Simulation summary

Pt2Ni2GeSi3 (space group Pm) (-1% biaxial strain in the (010) plane) was studied in DFT-PBE, where its lattice constant a equals 5.362 Å, its lattice constant b equals 3.573 Å, its lattice constant c equals 5.881 Å, its density equals 9.793 g/cm³, its mean distance to the nearest neighbour equals 2.350 Å and its shortest distance from Si to its first shell of neighbours equals 2.272 Å. Within DFT-PBEsol, NbWSi4 (space group C2/m) (-3% biaxial strain in the (001) plane, other dimensions held) is found to have a density of states within about 0.2 eV of the Fermi level of 0.258 states/eV per atom, an energy relative to the unstrained cell of 44.29 meV/atom and a mean in-plane stress, positive in tension of -17.95 GPa. Within PET-MAD-S 1.6 (machine-learned potential), HfTiBN (space group #160) (+0.5% biaxial strain parallel to (0001)) is found to have a volume of 11.7 Å³/atom. Within DFT-PBE, Sc2RuFeO6 (space group #146) is found to have a formation energy of -2.23 eV/atom. ZrTiO4 (space group I-4m2) (+2.4% uniaxial strain along [110], other dimensions held) was studied in PET-OMAD-S (machine-learned potential), where its energy relative to the unstrained cell equals 5.891 meV/atom and its uniaxial stress, positive in tension equals 6.090 GPa. wurtzite cadmium telluride (+1% biaxial strain parallel to (0001)) was studied in revPBE, where its volume equals 38.2 Å³/atom. As measured, unstrained CdTe (F-43m) has a volume of 34.01 Å³/atom (diffraction). AlB7As8 (space group #44) was studied in DFT (LDA) (remark: doubtful: it includes the strain energy of another functional's geometry), where its formation energy equals 0.54 eV/atom. ScAlBN3 (space group #156) was studied in PET-OMAD-S (machine-learned potential), where its lowest optical phonon at the zone centre (negative if imaginary) equals 40.66 cm⁻¹. Within MACE-MPA-0 (machine-learned potential), RuCoPd2Si8 (space group #99) is found to have a volume of 15.1 Å³/atom. Hf3ZrCN3 (space group #25) (-1% biaxial strain parallel to (001)) was studied in PET-MAD-S 1.6 (machine-learned potential), where its energy relative to the unstrained cell equals 3.547 meV/atom and its mean in-plane stress, positive in tension equals -4.783 GPa. Within GFN1-xTB (tight binding), WZrS3Se (space group #156) (remark: doubtful: it relaxed to a cell whose proportions differ from the given one's by over 8%) is found to have a volume of 19.4 Å³/atom. hP12-tungsten diboride (-0.8% biaxial strain parallel to (10-10)) was studied in SCAN, where its density of states within about 0.4 eV of the Fermi level equals 0.248 states/eV per atom. Within DFT-r2SCAN, K3Ni2Nb3O12 (space group #157) is found to have a largest spin moment on one atom of 1.720 μB. Cs2Pb2Cl3I3 (space group #115) was studied in DFT-PBE, where its volume equals 45.6 Å³/atom. Y3Mn2Sb3O14 (space group #166) was studied in PBE+U, where its largest spin moment on one atom equals 4.640 μB. HfSi3O8 (space group #12) (strained +1.5% in shear between [010] and [100]) was studied in HSE06@PBE, where its calculated band gap equals 5.51 eV. La3Ni8B4C2 (space group #69) was studied in DFT-PBE, where its lattice constant a equals 5.151 Å, its lattice constant b equals 9.554 Å and its lattice constant c equals 16.74 Å. Within SevenNet-0 (machine-learned potential), RhNiCuAl3 (space group #63) (remark: doubtful: it relaxed to a cell whose proportions differ from the given one's by over 8%) is found to have a formation energy of -0.57 eV/atom. TaNbSe5 (space group #31) was studied in PBE0@PBE, where its calculated smallest direct gap equals 2.219 eV. InAlAsSb (space group #160) was studied in DFT-PBE, where its volume equals 29.5 Å³/atom. CaY2CrO6 (space group #148) (-2% biaxial strain parallel to (0001)) was studied in PET-OMat-S (machine-learned potential), where its volume equals 12.7 Å³/atom. stannite Cu2CdGeSe4 (space group I-42m) (-2.4% biaxial strain in the (001) plane) was studied in DFT-r2SCAN, where its strain normal to the (001) plane equals 3.195 %. PbFCl-type SrFCl was studied in MACE-MPA-0 (machine-learned potential) (remark: without LO-TO splitting), where its highest zone-center phonon equals 291 cm-1. InAl2Sb3 (space group Cm) was studied in MACE-MPA-0 (machine-learned potential), where its energy relative to the Cm order with 50% unlike pairs equals 8.185 meV/atom.